DFT results

## ZrSe2 (R-3m)
RPA@r2SCAN results
ΔH_f: -1.49 eV atom⁻¹

## francium silver copper selenide FrAgCu₂Se₂ (C2/m, monoclinic)
TM results
ΔH_f: -0.31 eV atom⁻¹

## intermetallic IrGa (P6₃/mmc, hexagonal)
DFT (LDA) results
ΔH_f: -0.13 eV atom⁻¹
experimental value: IrGa (Pm-3m): formation enthalpy -86.6 kJ/mol (298 K, direct synthesis calorimetry)

## Zr3In (P63/mmc)
TPSS results
ΔH_f: -0.25 eV atom⁻¹